Calculated properties

formula, space group, system, functional, remark, result, lab value
L12 Ni3Pt, Pm-3m, -, DFT-PBEsol, -, DOS within ~0.2 eV of EF 1.627 states/eV per atom; spin polarisation in the vicinity of the Fermi level -64.59 %; modulus of rigidity (Hill average) 102.5 GPa; E_VRH 268.6 GPa; elastic stiffness coefficient c11 320.2 GPa; elastic stiffness coefficient c12 194.7 GPa, -
Ca1 Ir1 Pt1 Sn4 Sr1, Amm2, -1% biaxial strain in the (001) plane, DFT-HSE06, -, volume 23 Å³/atom, -
Cr1 In1 Pt2, P4/mmm, -, MS2, -, largest on-site spin moment 3.581 Bohr magnetons, -
S5 Se1 Zn6, R3m, -, DFT-r2SCAN, -, cell length a 3.842 Å; cell parameter along the c axis 56.59 Å; calculated density 4.349 g cm⁻³; mean nearest-neighbor separation 2.342 Å, -
cubic perovskite TlNiF3, Pm-3m, +1% biaxial strain in the (110) plane, DFT-HSE06, -, calculated band gap 4.4 eV, -
Ag1 Co1 Pt4 Ru2, P4/mmm, -, DFT-PBEsol, -, K0 256 GPa, -
Al4 Au1 Cu1 Hf6, I4/mmm, -, DFT (LDA), -, DOS within ~0.4 eV of EF 0.714 states/eV per atom, -
rock-salt ScN, -, -0.75% biaxial strain in the (110) plane, DFT (LDA), -, volume 11 Å³/atom, unstrained ScN (Fm-3m): volume 11.46 Å³/atom (diffraction)
C4H4O2, P21, at 2 GPa, PBEsol+D3(BJ), doubtful, hole effective mass mh* harmonically averaged over directions 2.634 m_0, -
weberite-type La3NbO7, Pnma, -, DFT (LDA), -, calculated min. direct gap 3.090 eV, -
Al1 Co2 Cu2 Ni1, Imm2, on the lattice of IrCo2Cu2Al, r2SCAN+rVV10, "doubtful: the average over energy may be far from the value at the Fermi level itself, and can even change the other way", DOS within ~0.2 eV of EF 0.662 states/eV per atom, -
CaLaLiIn, F-43m, -, DFT-HSE06, -, calculated band gap 0.0 eV, -
Ca1 Mg1 O10 Ti4, Amm2, +0.5% uniaxial strain along [001], DD-r2SCANH, -, calculated band gap 6.1 eV, -
Fe3 Ni12 Pd1, P4/mmm, +3% shear strain between [001] and [110], EAM (force field), -, strain energy Es 3.481 meV/atom; shear stress 3.273 GPa, -
Ba2 O5 W1, Pnma, +2.25% shear strain between [001] and [100], PET-MAD-S 1.6+D3(BJ) (machine-learned potential), -, strain energy Es 1.233 meV/atom; shear stress 1.158 GPa, -
Ba2HfNbO6, Fm-3m, +1% biaxial strain in the (111) plane, PBEsol+DMFT, -, largest long-lived d-shell local moment in the paramagnetic state 0.425 Bohr magnetons; maximum instantaneous local moment of a d shell 1.480 Bohr magnetons; QP mass enhancement 1.463, -
As2 Cu1 La1 Na1 Ni1, P-6m2, -1.6% biaxial strain in the (0001) plane, DFT-r2SCAN, -, cell length a 4.030 Å; cell parameter along the c axis 17.01 Å; calculated density 6.024 g cm⁻³; mean nearest-neighbor separation 2.575 Å; shortest La–X distance (X in the first shell) 3.036 Å; maximum first-shell bond length around lanthanum 3.261 Å, -
C4H12F4O2Te2Ge2, P-1, at 4.5 GPa, LC-ωPBE, -, calculated band gap 9.3 eV, -
Bi1 La5 Se4, I4/m, -, SG4, -, E_form -1.8 eV/atom, -
Ag2 Al1 Sc4 Zn1, R-3m, -, optB86b-vdW, -, calculated band gap 0.0 eV, -
Co1 Mn1 Rh1 Si1, F-43m, -1% biaxial strain in the (001) plane, MACE-MPA-0 (machine-learned potential), -, strain energy Es 1.299 meV/atom; mean in-plane normal stress in the tension-positive convention -1.617 GPa, -
bcc W, -, -, vdW-DF2, -, volume 17 Å³/atom, "volume 15.85 Å³/atom (298 K, diffraction)"
Mo2PtS6, C2/m, at 6 GPa, r2SCAN+rVV10, -, DOS within ~0.2 eV of EF 0.277 states/eV per atom, -
Ti3TaAl2N2, P-6m2, -, DFT-r2SCAN, -, E_form -1.2 eV/atom, -